Simulation summary

| Formula | Symmetry | Case | experiment | Theory | Remark | Result |
|---|---|---|---|---|---|---|
| BiF3 | Pm-3m, cubic | - | - | DFT-PBE | - | calculated band gap 3.14 eV |
| Tl4TiSnF12 | P-3m1, trigonal | - | - | HSEsol | - | calculated smallest direct gap 4.915 eV |
| CdZnTe2 | R3m, rhombohedral | +3.38% shear, axes [1-100] and [11-20] | - | GLLB-SC | - | mean electron effective mass 0.09 electron masses |
| InGaSe2 | I222, orthorhombic | +1% uniaxial deformation along [010], cell otherwise fixed | - | DFT-PBEsol | - | mean distance to the nearest neighbour 2.663 Å; shortest distance from Ga to its first shell of neighbours 2.445 Å; longest distance from Ga to its first shell of neighbours 3.379 Å |
| SnReS2Se2 | P3m1, trigonal | (0001) biaxial strain, ε = +1.5% | - | rev-vdW-DF2 | - | volume 22.2 Å³ per atom |
| Ag2Ga2Se3Te | P3m1, trigonal | - | - | r2SCAN+D3(BJ) | - | formation energy -0.06 eV per atom |
| MnFeNi2 | Pmmm, orthorhombic | +1.12% shear, axes [001] and [010] | - | DFT-PBEsol | - | density of states within about 0.4 eV of the Fermi level 0.963 states/eV per atom; largest spin moment on one atom 2.843 μB; energy relative to the unstrained cell 0.661 meV/atom; shear stress 1.751 GPa |
| Zn3GeO4 | R3m, rhombohedral | (0001) biaxial strain, ε = +0.5% | - | rev-vdW-DF2 | - | lattice constant a 3.386 Å; lattice constant c 30.57 Å; density 5.462 g/cm³; mean distance to the nearest neighbour 1.996 Å; shortest distance from O to its first shell of neighbours 1.980 Å; longest distance from O to its first shell of neighbours 2.045 Å |
| Ba2TiSnO6 | Pmm2, orthorhombic | (001) biaxial strain, ε = -1.5% | - | DFT-PBE | - | lattice constant a 4.036 Å; lattice constant b 8.018 Å; lattice constant c 4.239 Å; density 6.502 g/cm³; mean distance to the nearest neighbour 2.133 Å; shortest distance from Ti to its first shell of neighbours 1.815 Å |
| Sc2InAlO6 | P-6m2, hexagonal | - | - | SevenNet-l3i5 (machine-learned potential) | - | shear modulus (Hill average) 64.08 GPa; Young's modulus (Hill average) 170.6 GPa; elastic constant C11 259.8 GPa; elastic constant C12 162.5 GPa; elastic constant C13 112.3 GPa; elastic constant C33 233.5 GPa |
| In4PAs3 | Cmm2, orthorhombic | (100) biaxial strain, ε = +2.4% | - | HSEsol | doubtful: the step to a band edge, which was taken from another method's bands, may not hold here | calculated band gap 0.00 eV |
| rhombohedral GeSe | R3m | at 2 GPa | GeSe (Pnma) at ambient pressure: volume 22.57 Å³/atom (diffraction) | DFT-PBE | - | volume 22.5 Å³ per atom |
| CdSiSb2 | P4/mmm, tetragonal | - | - | DFT-PBE | - | volume 24.7 Å³ per atom |
| YFe4Ni3O12 | Im-3 | - | - | DFT-r2SCAN | - | net magnetic moment 1.02 μB per atom |
| Cr3Hf2ZrN6 | Amm2, orthorhombic | at a pressure of 12 GPa | - | SevenNet-0 (machine-learned potential) | - | volume 10.1 Å³ per atom |
| defect chalcopyrite CdGa2Se4 | - | (001) biaxial strain, ε = -1.5% | unstrained CdGa2Se4 (I-4): electron mass 0.14 m_e (single crystal, 13 K, analysis of measured exciton spectra) | revTPSS | - | mean electron effective mass 0.15 electron masses |
| Fe2Co6NiSi3 | I4/mmm, tetragonal | +2% [100] uniaxial strain | - | MACE-MPA-0 (machine-learned potential) | - | energy relative to the unstrained cell 2.737 meV/atom; uniaxial stress, positive in tension 4.174 GPa |
| 2H-WSe2 | - | (0001) biaxial strain, ε = +0.5% | unstrained WSe2 (2H, P63/mmc): band gap 1.3 eV (time-resolved ARPES) | HSE06@PBE | - | calculated band gap 1.26 eV |
| TiSiO4 | F-43m, cubic | at a pressure of 6 GPa | - | GW (G0W0@PBE) | - | calculated band gap 7.24 eV |
| WMoSTe3 | Pmc2_1, orthorhombic | (001) biaxial strain, ε_∥ = +3%, ε_⊥ = 0 | - | rev-vdW-DF2 | - | mean distance to the nearest neighbour 2.596 Å; shortest distance from Te to its first shell of neighbours 2.733 Å; longest distance from Te to its first shell of neighbours 2.769 Å |
| 2H-InAs | - | - | InAs (F-43m): Poisson's ratio 0.3, longitudinal speed of sound 4.28 km/s, transverse speed of sound 2.35 km/s; InAs (sphalerite, F-43m): Vickers hardness 3.3 GPa, Debye temperature 249 K (0 K) | GFN1-xTB (tight binding) | - | elastic constant C44 11.49 GPa; Poisson's ratio (Hill average) 0.371; Vickers hardness (empirical estimate) 2.246 GPa; longitudinal speed of sound in a polycrystal 3.602 km/s; transverse speed of sound in a polycrystal 1.629 km/s; elastic Debye temperature 179.8 K |
| cubic perovskite CaSnO3 | Pm-3m, cubic | - | - | DFT-r2SCAN | doubtful | lowest optical phonon at the zone centre (negative if imaginary) -127.5 cm⁻¹ |
| InLiO | P4/mmm, tetragonal | (001) biaxial strain, ε = +1% | - | DFT-PBE | - | volume 14.1 Å³ per atom |
| CdZn3SSe3 | R3m, rhombohedral | -2% [1-100] uniaxial strain | - | DFT (LDA) | - | volume 22.1 Å³ per atom |
| InGaSbAs3 | P3m1, trigonal | - | - | PBE+D3 | doubtful: it includes the strain energy of another functional's geometry | formation energy -0.02 eV per atom |
| VFe2Al | Fm-3m, cubic | (110) biaxial strain, ε = -1% | - | WC | - | volume 11.2 Å³ per atom |
| NbSe2 | - | sheet | - | DFT-r2SCAN | - | work function 5.01 eV |
| Ga3Al3N2As4 | P3m1 | - | - | MACE-MPA-0 (machine-learned potential) | - | volume 18.9 Å³ per atom |
| AgNi2Sn | Pmm2, orthorhombic | - | - | DFT-PBE | - | formation energy 0.09 eV per atom |
| CuGaSSe | Ama2, orthorhombic | - | - | PET-OMAD-S (machine-learned potential) | - | shear modulus (Hill average) 28.33 GPa; Young's modulus (Hill average) 75.08 GPa; highest zone-centre vibration of the computed cell 331.2 cm⁻¹; energy relative to the I212121 order 37.61 meV/atom; Poisson's ratio (Hill average) 0.325; longitudinal speed of sound in a polycrystal 4.627 km/s |
| Lu3ZrN4 | Pm-3m, cubic | - | - | DFT-r2SCAN | - | calculated band gap 0.00 eV |
| HgMn | P4/mmm | on the lattice of PtMn | - | DFT-PBEsol | - | mean distance to the nearest neighbour 2.679 Å; mean distance from the Hg site to its 12 nearest neighbours 2.700 Å |